First-principles data

InGa3Al2As2Sb4 (C2) by MACE-MPA-0 (machine-learned potential) -> V/N 23 Å³/atom
orthorhombic Ta₂V₂CN₃ (Fmm2, no. 42) by r²SCAN -> V/N 10 Å³/atom
orthorhombic Cd₃F₂Br₃Cl (Fmm2, no. 42) by PBEsol+D3(BJ) (remark: doubtful: it relaxed to a cell whose proportions differ from the given one's by over 8%) -> V/N 27 Å³/atom
orthorhombic MgZnSnO₄ (Imma, no. 74) by MACE-MPA-0 (machine-learned potential) -> V/N 12 Å³/atom
cubic Mg₄SnSiO₈ (F-43m, no. 216) by r²SCAN -> V/N 10 Å³/atom
tetragonal Hf₂TaC₃ (I4/mmm, no. 139) by GGA-PBEsol -> V/N 12 Å³/atom
tetragonal SrCuMnAs₂ (I-4m2, no. 119) by SevenNet-l3i5 (machine-learned potential) (remark: doubtful: it relaxed to a cell whose proportions differ from the given one's by over 8%) -> V/N 21 Å³/atom
HfSiO4 (I41/amd) by r²SCAN -> V/N 11 Å³/atom; vs expt.: volume = 10.73 Å³/atom (diffraction)
orthorhombic Ba₂SrTi₃O₉ (Cmmm, no. 65) by PBEsol+U -> V/N 13 Å³/atom
monoclinic In₄AlGaN₆ (Cm, no. 8) by GGA-PBE -> V/N 14 Å³/atom
WTe2 (Pmn21) by PBE+D3(BJ) -> V/N 25 Å³/atom
rhombohedral HfZrTi₂N₄ (R-3m, no. 166) by PET-MAD-S 1.6 (machine-learned potential) -> V/N 11 Å³/atom
ReRu3 (P63/mmc) by GGA-PBE -> V/N 14 Å³/atom
monoclinic Fe₂AlGaF₁₀ (C2/m, no. 12) by SevenNet-0 (machine-learned potential) -> V/N 13 Å³/atom
halite (NaCl) by GGA-PBE -> V/N 23 Å³/atom; vs expt.: volume = 22.19 Å³/atom (diffraction)
monoclinic SiGeN₂O (Cc, no. 9) by GGA-PBE -> V/N 13 Å³/atom
orthorhombic AgCuS (Cmcm, no. 63) by GGA-PBEsol -> V/N 18 Å³/atom; vs expt.: volume = 18.00 Å³/atom (diffraction)
monoclinic NiPtPdAu (Cm, no. 8) by EAM (force field) -> V/N 14 Å³/atom
CuBiS2 (Pnma) by PET-OMat-S (machine-learned potential) -> V/N 22 Å³/atom; vs expt.: volume = 21.85 Å³/atom (diffraction)
CuAu-ordered AlGaAs2 (P-4m2) by GGA-PBE -> V/N 24 Å³/atom
trigonal CoPdNi (P3m1, no. 156) by GGA-PBEsol -> V/N 12 Å³/atom
orthorhombic MoW₃Se₂Te₆ (Pmm2, no. 25) by rev-vdW-DF2 -> V/N 24 Å³/atom
rhombohedral Cd₂SeTe (R3m, no. 160) by GGA-PBEsol -> V/N 31 Å³/atom
4H-SnS₂ by PBEsol+D3(BJ) -> V/N 21 Å³/atom